{"formula": "Ca₂O₈Sb₂", "sg": "P1̄", "xc": "hybrid DFT (HSE06)", "calculated band-gap energy [eV]": 4.5}
{"formula": "CF₂La₄N", "sg": "P2/m", "xc": "DFT (r2SCAN)", "calculated band-gap energy [eV]": 0.0}
{"formula": "Cs3Rb2InBr6", "sg": "C2/m", "xc": "hybrid DFT (HSE06)", "calculated band-gap energy [eV]": 3.9}
{"formula": "AuCaLaTe₃", "sg": "Cmcm", "xc": "hybrid DFT (HSE06)", "calculated band-gap energy [eV]": 1.3}
{"formula": "AgCoF₆Ir", "sg": "P3̄1c", "xc": "r²SCAN+U", "calculated band-gap energy [eV]": 2.3}
{"formula": "F₈In₂MoRb", "sg": "C2/m", "xc": "r²SCAN+U", "calculated band-gap energy [eV]": 2.1}
{"formula": "AuSnTb", "sg": "P6₃mc", "xc": "hybrid DFT (HSE06)", "remark": "4f levels left out", "calculated band-gap energy [eV]": 0.0}
{"formula": "O₄PSc", "sg": "P6₄22", "xc": "hybrid DFT (HSE06)", "calculated band-gap energy [eV]": 6.9, "measured": "O4PSc (I41/amd): optical gap 7.0 eV (single crystal, excitonic)"}
{"formula": "Ag₂CrF₉K₃", "sg": "P3̄m1", "xc": "r²SCAN+U", "calculated band-gap energy [eV]": 0.0}
{"formula": "LiPbS₃Sb", "sg": "P2₁/m", "xc": "DFT (r2SCAN)", "calculated band-gap energy [eV]": 1.1}
{"formula": "Ca4AuN2", "sg": "Cmcm", "xc": "hybrid DFT (HSE06)", "calculated band-gap energy [eV]": 0.0}
{"formula": "B₂Ba₂Fe₂MgO₁₈P₄", "sg": "P1", "xc": "hybrid DFT (HSE06)", "calculated band-gap energy [eV]": 3.6}
{"formula": "CuMn₅O₂₄P₆", "sg": "P1", "xc": "r²SCAN+U", "calculated band-gap energy [eV]": 0.5}
{"formula": "AgAs₅Ba₈", "sg": "I4̄", "xc": "hybrid DFT (HSE06)", "calculated band-gap energy [eV]": 1.5}
{"formula": "Ag₃Ni₃O₈Pt", "sg": "C2/m", "xc": "r²SCAN+U", "calculated band-gap energy [eV]": 0.0}
{"formula": "CuFePtRh", "sg": "F4̄3m", "xc": "hybrid DFT (HSE06)", "calculated band-gap energy [eV]": 0.0}